Calculated properties

We ran optB86b-vdW on Bi2GeTe4 (R-3m, no. 166) and found that its D_calc is 7.33 g cm⁻³ and its energy relative to competing phases is 5 meV atom⁻¹. In the lab, it shows a density of 7.54 g/cm³ (hexagonal, experimental density).
We ran r²SCAN on Zr7B10N2 (P-6m2, no. 187) and found that its D_calc is 6.34 g cm⁻³, its energy relative to competing phases is 25 meV atom⁻¹, its E_coh is 7.08 eV per atom and its N(EF) is 0.23 per eV per atom.
When YOBr (P4/nmm, no. 129) is calculated with HSE, the calculated VBM–CBM gap is 5.6 eV.
We ran r2SCAN with spin-orbit coupling on Sc2SrTe4 (P2/m, no. 10) and found that its spin splitting at the top of the valence band with the r2SCAN meta-GGA is 0.000 meV, its valence-band-edge Rashba constant calculated with r²SCAN is 0.00 eV Å, its conduction-band-edge spin splitting calculated with r²SCAN is 0.000 meV, its r2SCAN Rashba coefficient αR at the CBM is 0.00 eV Å and its valley splitting Δv of the valence band edge at the r²SCAN level is 0.000 meV.
We ran r2SCAN, quasi-harmonic to first order on K3LuB2O6 (Pnma, no. 62) and found that its r²SCAN orientation-averaged coefficient of linear thermal expansion at 300 K is 17.4 ppm/K, its average Grüneisen parameter at 300 K (r2SCAN) is 1.56, its r2SCAN thermal pressure coefficient at 300 K is 3.28 MPa/K, its r2SCAN lattice thermal expansion coefficient (1/a)(da/dT) at 300 K is 28.3 ppm/K, its r2SCAN b-axis CTE at 300 K is -2.6 ppm/K and its αc (300 K, r²SCAN) is 26.5 ppm/K.
We ran HSE on PtCd2Te2Br4 (P-3m1, no. 164) and found that its calculated minimum direct band gap is 1.28 eV.
When NaNO2 (Imm2) is calculated with r²SCAN, the cell volume per atom is 13 Å^3/atom. Experiment gives it a volume of 13.00 Å³/atom (30 K, diffraction).
When RuFeP8 (C2, no. 5) is calculated with HSE, the calculated VBM–CBM gap is 1.7 eV.